First-principles data

Compound & Symmetry & measured & Theory & Remark & Result \\
\hline
AuKCsF$_6$ & Cm & - & HSE06 & - & largest absolute integrated magnetization in any Au atomic sphere 0.40 μ_B; largest absolute integrated magnetization in any F atomic sphere 0.23 μ_B \\
Ba$_2$NiB$_2$O$_6$ & C2/m & - & HSE06 & - & largest absolute integrated magnetization in any Ni atomic sphere 1.76 μ_B \\
RhAg$_3$F$_7$ & Cm & - & HSE06 & - & largest absolute integrated magnetization in any Ag atomic sphere 0.27 μ_B; largest absolute integrated magnetization in any F atomic sphere 0.20 μ_B \\
YCu2O4 & I41/a & - & HSE06 & - & largest absolute integrated magnetization in any Cu atomic sphere 0.70 μ_B \\
PaCs$_2$Cl$_2$F$_4$ & C2/m & - & HSE06 & - & largest absolute integrated magnetization in any Pa atomic sphere 0.78 μ_B \\
Cs3CuHg2F9 & C2/m & - & HSE06 & - & largest absolute integrated magnetization in any Cu atomic sphere 0.82 μ_B \\
ThCe$_4$N$_5$ & I4/m & - & HSE06 & - & largest absolute integrated magnetization in any Ce atomic sphere 0.90 μ_B \\
CdCuCs$_2$Br$_6$ & I4/mmm & - & HSE06 & - & largest absolute integrated magnetization in any Cu atomic sphere 0.55 μ_B \\
Ti$_4$MnNiZnMgO$_{12}$ & P1 & - & HSE06 & - & largest absolute integrated magnetization in any Mn atomic sphere 4.13 μ_B; largest absolute integrated magnetization in any Ni atomic sphere 1.71 μ_B \\
potassium manganese fluoride & Pnma & ordered moment 4.8 μB (for Mn, give or take 0.2, at 10 K, by neutron diffraction, on a powder) & HSE06 & - & largest absolute integrated magnetization in any Mn atomic sphere 4.26 μ_B \\
FeAg$_3$Br$_2$F$_6$ & C2 & - & HSE06 & - & largest absolute integrated magnetization in any Fe atomic sphere 4.06 μ_B; largest absolute integrated magnetization in any Ag atomic sphere 0.43 μ_B; largest absolute integrated magnetization in any Br atomic sphere 0.29 μ_B \\
NiCu$_2$K$_3$F$_9$ & P-3m1 & - & HSE06 & - & largest absolute integrated magnetization in any Ni atomic sphere 1.74 μ_B; largest absolute integrated magnetization in any Cu atomic sphere 0.85 μ_B \\
CeAg2CuCl8 & P-1 & - & HSE06 & - & largest absolute integrated magnetization in any Cu atomic sphere 0.64 μ_B \\
Tl2UF7 & C2/c & - & HSE06 & - & largest absolute integrated magnetization in any U atomic sphere 0.86 μ_B \\
Sr$_2$CrCO$_3$F$_5$ & P2$_1$/c & - & HSE06 & - & largest absolute integrated magnetization in any Cr atomic sphere 2.41 μ_B \\
CrSr$_2$O$_4$ & P2$_1$/c & - & HSE06 & - & largest absolute integrated magnetization in any Cr atomic sphere 1.49 μ_B \\
Na2Ni2MnO6 & C2/m & - & HSE06 & - & largest absolute integrated magnetization in any Mn atomic sphere 2.63 μ_B; largest absolute integrated magnetization in any Ni atomic sphere 0.92 μ_B; largest absolute integrated magnetization in any O atomic sphere 0.12 μ_B \\
KFeMo2O8 & C2/c & - & HSE06 & - & largest absolute integrated magnetization in any Fe atomic sphere 4.08 μ_B \\
Ir$_3$PdBa$_2$O$_{12}$ & R-3m & - & HSE06 & - & largest absolute integrated magnetization in any Ir atomic sphere 0.75 μ_B; largest absolute integrated magnetization in any O atomic sphere 0.16 μ_B \\
WO$_5$P & C2/c & - & HSE06 & - & largest absolute integrated magnetization in any W atomic sphere 0.43 μ_B \\
CuFeP$_2$O$_8$ & R3 & - & HSE06 & - & largest absolute integrated magnetization in any Fe atomic sphere 4.00 μ_B; largest absolute integrated magnetization in any Cu atomic sphere 1.18 μ_B \\
FeRb$_2$IF$_6$ & I4/mmm & - & HSE06 & - & largest absolute integrated magnetization in any Fe atomic sphere 4.05 μ_B; largest absolute integrated magnetization in any F atomic sphere 0.11 μ_B \\
CrCaKO$_4$ & P2$_1$/m & - & HSE06 & - & largest absolute integrated magnetization in any Cr atomic sphere 0.77 μ_B \\
FeNaI$_4$ & I-4 & - & HSE06 & - & largest absolute integrated magnetization in any Fe atomic sphere 3.89 μ_B; largest absolute integrated magnetization in any I atomic sphere 0.12 μ_B \\
Ac$_3$PN$_5$ & I4/mcm & - & HSE06 & - & largest absolute integrated magnetization in any N atomic sphere 0.33 μ_B \\
MoCs$_2$I$_4$Cl$_2$ & P-1 & - & HSE06 & - & largest absolute integrated magnetization in any Mo atomic sphere 1.99 μ_B; largest absolute integrated magnetization in any I atomic sphere 0.23 μ_B \\
Zn$_2$CuSeO$_6$ & C2/c & - & HSE06 & - & largest absolute integrated magnetization in any Cu atomic sphere 0.76 μ_B \\
CoBiSbO$_6$ & P4$_2$nm & - & HSE06 & - & largest absolute integrated magnetization in any Co atomic sphere 2.63 μ_B \\
WRb$_2$Br$_2$Cl$_4$ & I4/mmm & - & HSE06 & - & largest absolute integrated magnetization in any W atomic sphere 1.21 μ_B \\
Co$_2$BaN$_2$ & I4/mcm & - & HSE06 & - & largest absolute integrated magnetization in any Co atomic sphere 1.81 μ_B \\
MnAl2Sb2(PO4)6 & R-3 & - & HSE06 & - & largest absolute integrated magnetization in any Mn atomic sphere 4.44 μ_B \\
Tb$_{7}$FeI$_{12}$ & R-3 & - & HSE06 & 4f moments left out & largest absolute integrated magnetization in any Fe atomic sphere 1.55 μ_B; largest absolute integrated magnetization in any Tb atomic sphere 0.12 μ_B \\